First-principles data

C$_{4}$N$_{5}$S$_{3}$ (space group P$\bar{1}$, No. 2), -2% strain applied along the [010] axis by r²SCAN+D4 -> mean atomic volume 13.4 Å^3/atom [observed: unstrained C4N5S3 (P-1): volume 13.91 Å³/atom (293 K, diffraction)]